Calculated properties

Within GW (G0W0 from HSE06), the potassium niobium fluoride KNbF₆ [Fm3̄m] is found to have a calculated smallest direct gap of 11.33 eV.
Within DD-RSH-CAM, tetragonal perovskite HfSrO₃ (+1% (001) biaxial strain) is found to have a calculated smallest direct gap of 6.982 eV. Measurements on HfSrO3 (Pnma) find a band gap of 6.1 eV (film, spectroscopic ellipsometry).
Within LAK, the barium copper oxide BaCu₂O₂ [I4₁/amd] (P = 3 GPa) is found to have a calculated smallest direct gap of 1.751 eV.
Within r²SCAN+SOC, hexagonal La2O3 [P-3m1] is found to have a calculated smallest direct gap of 4.335 eV. Experiment gives La2O3 (C-form, Ia-3) an optical gap of 5.6 eV (film, onset of strong absorption, UV absorption edge).
the rubidium palladium hydride Rb₂PdH₂ [I4/mmm] was studied in sX-LDA, where its calculated smallest direct gap equals 1.879 eV and its mh* (harmonic average over directions) equals 2.803 m₀.
Within HSE06, the rubidium potassium gold arsenide RbK₄AuAs₂ [R3̄m] (in the RbK₄AuSb₂ lattice) is found to have a calculated smallest direct gap of 0.987 eV.
the barium strontium gold arsenide BaSrAuAs [F4̄3m] (in the BaSrAuSb lattice) was studied in rSCAN, where its calculated smallest direct gap equals 1.131 eV.
AsNO [Cc] was studied in PBEsol, where its calculated smallest direct gap equals 3.164 eV.
Within M08-HX, Ag3AuTeSe [R3] (-1.6% biaxial strain in the (0001) plane) is found to have a calculated smallest direct gap of 4.022 eV.
Within GW (G0W0 from r²SCAN), CaTi2O4-type Al₂MgO₄ (ε = +1% along [001], all other strain components zero) is found to have a calculated smallest direct gap of 8.149 eV.
Within HSE06, AlBP2 [P-4m2] (-1% biaxial strain in the (001) plane) is found to have a calculated smallest direct gap of 1.589 eV.
Within evGW0@r²SCAN, CsBrCl₂ [R3̄m] is found to have a calculated smallest direct gap of 5.929 eV.
Within WC, Ca₃NSb [Pm3̄m] (P = 4.5 GPa) is found to have a calculated smallest direct gap of 0.216 eV.
Within HSE06, alpha-TeO₂ (-2% (110) biaxial strain) is found to have a calculated smallest direct gap of 4.158 eV. When unstrained TeO2 (alpha-TeO2 (paratellurite), P41212) is measured, the smallest direct gap is 3.79 eV (powder, diffuse reflectance spectroscopy).
Within LAK, Ag₂SiSe₃ [P2₁/c] is found to have a calculated smallest direct gap of 1.580 eV.
Within r2SCAN, TiAuAl [F-43m] is found to have a calculated smallest direct gap of 1.016 eV.